DFT results

The (001) facet of α-elemental tin (film thickness: 10.0 Å, termination: H) was studied in PBE, where its E_vac − E_VBM equals 4.84 eV. Within HSE06@PBE, the (001) facet of hafnium germanate [I4_1/a, no. 88] (film thickness 10.4 Å) is found to have an E_vac − E_VBM of 8.88 eV. The (10-10) facet of 4H-carborundum (film thickness: 5.3 Å, termination: H) was studied in LDA, where its E_vac − E_VBM equals 5.28 eV. An ultrathin sheet of GeSb2Se4 [R3m, no. 160] (1-layer-thick film) was studied in LDA (remark: doubtful), where its E_vac − E_VBM equals 5.13 eV. Within r2SCAN, an ultrathin sheet of ordered WS1.5Se0.5 [Cm, no. 8] (3 layers thick) (remark: doubtful) is found to have an E_vac − E_VBM of 4.67 eV. An ultrathin sheet of zinc gallium sulfide was studied in PBEsol, where its E_vac − E_VBM equals 5.22 eV. Within r²SCAN+rVV10, an ultrathin sheet of rhombohedral boron nitride (1-layer-thick film) is found to have an E_vac − E_VBM of 6.05 eV. Within PBEsol, an ultrathin sheet of alpha-germanium(II) selenide [Pnma, no. 62] (1-layer-thick film) is found to have an E_vac − E_VBM of 4.54 eV. In the lab, GeSe (orthorhombic (GeS-type, Pnma)) shows an ionisation energy of 5.47 eV (photoemission).